DFT results

In1 Li5 N2 Te1 (P4/mmm)
functional: PET-OMat-S (machine-learned potential)
volume per atom: 16.9 A^3/atom

RbNaSeO4 (P-3m1)
functional: DFT-PBEsol
volume per atom: 16.2 A^3/atom

CuPt-ordered GaAlAs2 (R3m)
functional: DFT-PBE
volume per atom: 23.6 A^3/atom

Al1 Ga1 P2 (P3m1), at 4 GPa
functional: GFN1-xTB (tight binding)
volume per atom: 20.8 A^3/atom

Ge3 O8 Sn1 (Cmmm)
functional: DFT-PBEsol
volume per atom: 10.1 A^3/atom

Ge7 Si3 (Imm2)
functional: GFN1-xTB (tight binding)
volume per atom: 23.6 A^3/atom

Ga2 Mo1 Sc1 (Pmm2), -1% biaxial strain in the (001) plane
functional: DFT-PBEsol
volume per atom: 16.6 A^3/atom

aluminum chloride (Pm-3m)
functional: MACE-MPA-0 (machine-learned potential)
volume per atom: 25.9 A^3/atom
observed: AlCl3 (C2/m): volume = 22.09 Å³/atom (diffraction)

Ag1 Ti2 (I4/mmm), +2% biaxial strain in the (001) plane
functional: EAM (force field)
volume per atom: 18.1 A^3/atom

L12 Ni3Fe (Pm-3m), +2.4% biaxial strain in the (110) plane
functional: EAM (force field)
volume per atom: 10.8 A^3/atom
observed: unstrained Ni3Fe (Pm-3m): volume = 11.14 Å³/atom (diffraction)

rubidium hydroxide (RbOH) (Cmcm), +2% biaxial strain in the (001) plane
functional: DFT (r2SCAN)
volume per atom: 17.3 A^3/atom

Ge1 Mo1 Si7 W3 (Cm), +2.4% biaxial strain in the (001) plane
functional: PET-MAD-S 1.6 (machine-learned potential)
volume per atom: 14.0 A^3/atom

magnesium germanium nitride (MgGeN$_2$) (P3m1), +2% biaxial strain in the (0001) plane
functional: DFT (r2SCAN)
volume per atom: 12.3 A^3/atom

theta-dinickel silicide
functional: DFT-PBEsol
volume per atom: 10.6 A^3/atom
observed: volume = 10.51 Å³/atom (diffraction)

Cs2MnFeF8 (P21/c)
functional: PBE+U
volume per atom: 17.5 A^3/atom

Mg3Co11As6P (Pm)
functional: DFT-PBE
volume per atom: 13.1 A^3/atom

orthorhombic chromium vanadate (Cmcm)
functional: SevenNet-0 (machine-learned potential)
volume per atom: 12.3 A^3/atom
observed: volume = 11.38 Å³/atom (diffraction)

fluorite-type cobalt disilicide (Fm$\bar{3}$m), at 3 GPa
functional: GFN1-xTB (tight binding)
volume per atom: 13.5 A^3/atom
observed: CoSi2 (Fm-3m) at ambient pressure: volume = 12.87 Å³/atom (diffraction)

Ga1 In3 O6 (R3)
functional: PET-OMat-S (machine-learned potential)
volume per atom: 12.4 A^3/atom

Ge2 Pt3 Zn3 (Pm), -0.8% biaxial strain in the (001) plane
functional: DFT-PBEsol
volume per atom: 15.6 A^3/atom

Al3 As2 B1 Sb2 (Pmm2)
functional: DFT (LDA)
volume per atom: 22.6 A^3/atom

B1 N1 Si2 (Pmm2)
functional: PET-MAD-S 1.6 (machine-learned potential)
volume per atom: 10.9 A^3/atom

CoNi3 (R-3m)
functional: DFT (LDA)
volume per atom: 10.0 A^3/atom

Co1 H3 Sn1 (Cmcm), -1.5% uniaxial strain along [001]
functional: DFT (LDA)
volume per atom: 9.4 A^3/atom